Within r²SCAN, CoRuVSi3 (R3m) is found to have an a-axis lattice constant of 3.826 Å, a unit-cell edge length c of 19.83 Å, a volumetric mass density of 5.851 g/cm³, an average nearest-neighbor distance ⟨d_NN⟩ of 2.324 Å, a minimum distance from Si to its nearest neighbors of 2.248 Å and a distance from silicon to the furthest atom in its first coordination sphere of 2.741 Å.
Within GGA-PBEsol, MgHgZn2Te4 (P-4m2) is found to have an enthalpy of formation of -0.43 eV per atom.
Within GGA-PBEsol, GaRu3Sc2 (Cmmm) (lattice parameters set to Sc2Ru3Sn values) is found to have an electron-phonon coupling constant λ of 0.489 and a mean free path of electrons at room temperature of 4.684 nm.
Within GGA-PBEsol, RhMo (P-6m2) is found to have a mean density of states in a window of roughly ±0.2 eV centred on E_F of 0.918 states/eV per atom, an average electron speed at the Fermi level of 4.912 10⁵ m/s, a direction-averaged Drude plasma frequency of 7.009 eV, an ω_p (basal plane) of 7.246 eV, a Drude ħω_p (c-axis component) of 6.507 eV and a directionally averaged resistivity–mean free path product of 5.835 10⁻¹⁶ Ω m².
ZnCd5SeS3Te2 (Cm) ((010) in-plane biaxial strain of -3%) was studied in r²SCAN, where its E_strain equals 11.36 meV atom⁻¹ and its mean in-plane stress (negative in compression) equals -2.064 GPa.
Within r2SCAN+D3(BJ), ordered Al0.5Ga0.5Se2 (P1) is found to have a maximum zone-centre vibrational frequency of the computational cell of 435.0 cm-1 and a ΔE_mix vs. P-1 GaSe2 and P-1 AlSe2 of 1.476 meV atom⁻¹.
Within r²SCAN, Cu2BaAs2 (P4/mmm) is found to have a mean density of states in a window of roughly ±0.2 eV centred on E_F of 0.376 states/eV per atom, a direction-averaged Drude plasma frequency of 4.505 eV, an ω_p (basal plane) of 4.710 eV, a Drude ħω_p (c-axis component) of 4.065 eV, a directionally averaged resistivity–mean free path product of 16.98 10⁻¹⁶ Ω m² and an in-plane ρ_0 × λ (⊥ c) of 15.46 10⁻¹⁶ Ω m².
Within GGA-PBEsol, ordered Ba0.5Sr0.5CdZn (P-3m1) is found to have an enthalpy of formation of -0.23 eV per atom.
Ga2Zn2O5 (R3m) was studied in HSE06, where its computed E_g equals 3.01 eV.
Within r²SCAN, ZnNi4Yb (F-43m) (remark: doubtful) is found to have an atomic volume of 12.9 Å^3/atom.
BaNi3 (R-3m) was studied in HSE06 (remark: without LO-TO splitting), where its maximum zone-center phonon frequency (no LO-TO splitting) equals 149 cm-1.
FeB (Cmcm) (under +6.75% shear between [100] and [001]) was studied in HSE12s, where its mean density of states in a window of roughly ±0.2 eV centred on E_F equals 0.175 states/eV per atom, its spin polarization ratio near the Fermi energy equals -10.72 % and its largest local spin magnetic moment μ_spin equals 3.309 μB. In experiments on unstrained FeB (Pnma), the ordered moment is 1.1 μB (for Fe, 4 K, magnetisation).
rhombohedral Sb (R-3m) ((10-10) in-plane biaxial strain of -1.5%) was studied in r²SCAN, where its mean density of states in a window of roughly ±0.2 eV centred on E_F equals 0.056 states/eV per atom, its E_strain equals 2.313 meV atom⁻¹ and its mean in-plane stress (negative in compression) equals -0.753 GPa.
Within M11-L, GaAuYHg (F-43m) (lattice parameters set to MgYAuGa values) is found to have a mean density of states in a window of roughly ±0.2 eV centred on E_F of 0.378 states/eV per atom.
ordered In0.2Ga0.2Al0.6Sb (Imm2) was studied in GGA-PBEsol (remark: doubtful), where its static relative permittivity equals 15.7.
Cu2AgRu3 (P4/mmm) was studied in r2SCAN+SOC, where its mean density of states in a window of roughly ±0.2 eV centred on E_F equals 1.325 states/eV per atom.